Calculated properties

- CoSn2 in I4/mcm, No. 140, +1.2% strain applied along the [100] axis: HSE06 lowest zone-centre optic mode frequency (negative when imaginary) 100.2 1/cm
- CsH2I in Pmmn, No. 59, +1.6% equibiaxial strain in (001): HSE06 computed minimum vertical band gap 5.509 eV
- La4Fe2Zn2BC in I4/mmm: PBEsol+DMFT highest long-lived on-site d-electron moment in the paramagnetic (PM) phase 0.804 Bohr magnetons, largest instantaneous d-shell moment m_inst 1.950 Bohr magnetons, quasiparticle mass enhancement 1.538
- Sr2PbO4 in P21/m, No. 11: MACE-MPA-0 (machine-learned potential) volume 19.5 A^3/atom [experiment: Sr2PbO4 (Pbam): volume = 15.47 Å³/atom (diffraction)]
- CoZn2 in P-3m1, No. 164: HSE06 B0 90 GPa
- Al2SiTe in I-42d, No. 122: HSE06 a 5.951 Å, lattice parameter c 11.91 Å, ρ 3.303 g cm⁻³, mean nearest-neighbor separation 2.509 Å, shortest Te–neighbor distance in the first coordination shell 2.740 Å, longest Te–neighbour distance in the first coordination sphere 2.740 Å
- MnNi2 in C2/m, No. 12: PBEsol+SOC (remark: not the ground state) density of electronic states g(E) within roughly 0.2 eV on either side of the Fermi level 1.071 states/eV per atom, largest local magnetic moment (spin contribution) 3.291 Bohr magnetons, magnitude of the largest atomic orbital magnetic moment 0.044 Bohr magnetons
- AgSn2 in Fm-3m, +1.6% biaxial strain in the (111) plane, other dimensions held: PET-OMAD-S (machine-learned potential) (remark: without LO-TO splitting) top zone-centre optical mode 110 1/cm
- TiMoSi4 in C2/m: r2SCAN density of electronic states g(E) within roughly 0.2 eV on either side of the Fermi level 0.305 states/eV per atom, Drude plasma energy ħω_p averaged over directions 4.804 eV, directionally averaged resistivity–mean free path product 14.18 10⁻¹⁶ Ω m²
- Ta2CrIr in P4/mmm, at 8 GPa: HSEsol density of electronic states g(E) within roughly 0.2 eV on either side of the Fermi level 0.447 states/eV per atom, mean magnitude of the group velocity on the Fermi surface 4.545 10⁵ m/s
- SrCuCl4 in I4/mcm, No. 140: revTPSS (remark: not the ground state; doubtful: it includes the strain energy of another functional's geometry) formation energy per atom -1.47 eV atom⁻¹
- ordered In0.5Ga0.5S in P21/m, No. 11: r²SCAN+D3(BJ) computed band gap 1.27 eV